Calculated properties

crystal, symmetry, case, experimental value, method, remark, result
Bi, Pnma, -, -, r2SCAN, doubtful, DOS near E_F (about ±0.4 eV) 0.475 states/eV per atom
SnPb₂STe₂, C2/c, -, -, PBEsol, doubtful: it relaxed to a cell whose proportions differ from the given one's by over 8%, volume per atom 30.0 Å^3/atom
C₃₄H₂₀F₄O₂, P1̄, under 3 GPa pressure, "C34H20F4O2 (P-1) at ambient pressure: volume = 10.09 Å³/atom (93 K, diffraction)", HSE06+D3(BJ), -, volume per atom 8.6 Å^3/atom
PbGe14Si, P3m1, -, -, HSE06, -, DOS near E_F (about ±0.4 eV) 0.070 states/eV per atom
CrRuP, Pnma, at 2.5 GPa, -, PBEsol, -, absorption edge at α = 10 μm⁻¹ 0.719 eV; power reflection coefficient at 589 nm 60.63 %; n(589 nm) 4.061; extinction coefficient k at 589 nm 3.956; n(193 nm) 1.914; extinction coefficient k at 193 nm 2.119
Cd₆S₂Se₃Te, Cm, -, -, PBE0-1/3, -, theoretical band gap 2.45 eV
KBaBi, P6̄2m, -, -, PBEsol, without LO-TO splitting, top zone-centre optical mode 149 cm-1
Mn₆ZnGeN₂, P4/mmm, -, -, LDA, -, heat of formation -0.43 eV per atom
BaCu₂Se₂, Pnma, +2.4% (001) biaxial strain, "BaCu2Se2 (Pnma): a = 9.594, b = 4.214, c = 10.775 Å (diffraction, on the paper's own axes)", r2SCAN, -, a 9.818 Å; lattice parameter b 4.297 Å; lattice parameter c 10.60 Å; D_calc 6.272 g/cm^3; average nearest-neighbour interatomic distance 2.620 Å; minimum first-shell coordination distance d_min of Cu 2.474 Å
CdPb₄Se₅, I4/mmm, +1% (110) biaxial strain, -, vdW-DF3-opt1, -, theoretical band gap 0.34 eV
Bi2SbTe4, Imma, -, -, r2SCAN, -, heat of formation -0.14 eV per atom
BaMgAg₂P₂O₈, P3̄, -, -, SevenNet-0 (machine-learned potential), -, lowest ω_opt(Γ) (< 0 if imaginary) 50.88 cm-1